Calculated properties

With PBEsol, we obtain for CaSeO4 in P6222 a lattice constant a of 7.180 Å and a lattice constant c of 6.604 Å. Calculations on a Cl dopant on a S site (4-fold site) in perovskite ZrBaS3 in #62 (4.17% Cl-doped) with PBEsol yield a lattice constant a of 7.061 Å, a lattice constant b of 9.954 Å, a lattice constant c of 6.929 Å, a mean distance from the doped site to its 2 nearest neighbours of 2.671 Å and a change in volume per atom of 0.039 %. Calculations on ordered Cd0.5Mg0.5S0.5Se0.5 in #25 with PBE yield a lattice constant a of 4.210 Å, a lattice constant b of 4.228 Å, a lattice constant c of 5.919 Å, a density of 3.905 g/cm³, a mean distance to the nearest neighbour of 2.534 Å and a mean distance from Mg to its 4 nearest neighbours of 2.533 Å. Calculations on an Al dopant on a Si site (site 2 of 4) in PtTi3Si4 in #6 (25% Al-doped) with PBEsol yield a lattice constant a of 5.127 Å, a lattice constant b of 3.765 Å, a lattice constant c of 6.156 Å, a mean distance from the doped site to its 9 nearest neighbours of 2.649 Å and a change in volume per atom of 2.396 %. With r2SCAN+D3(BJ), we obtain for MoTaS4 in #12 a lattice constant a of 25.00 Å, a lattice constant b of 3.256 Å, a lattice constant c of 5.650 Å, a density of 6.003 g/cm³, a mean distance to the nearest neighbour of 2.422 Å and a β of the conventional cell of 103.0 °. With PBE, we obtain for Ge3Si in P3m1 a lattice constant a of 4.005 Å and a lattice constant c of 6.609 Å. Calculations on β-SrSi2 in #141 with r2SCAN yield a lattice constant a of 4.447 Å, a lattice constant c of 13.82 Å, a density of 3.495 g/cm³, a mean distance to the nearest neighbour of 2.610 Å and a shortest distance between two atoms of 2.318 Å. As measured, SrSi2 (I41/amd) has a = 4.438, c = 13.83 Å and a density of 3.51 g/cm³ (α-ThSi2 type, high-pressure high-temperature synthesised form, X-ray diffraction). With r2SCAN+D3(BJ), we obtain for a Bi dopant on a Se site (site 3 of 4) in ordered Ta0.5Nb0.5WSe4 in #25 (site fraction 1/16) a lattice constant a of 3.344 Å, a lattice constant b of 13.39 Å, a lattice constant c of 5.776 Å, a mean distance from the doped site to its 3 nearest neighbours of 3.003 Å and a change in volume per atom of 1.093 %.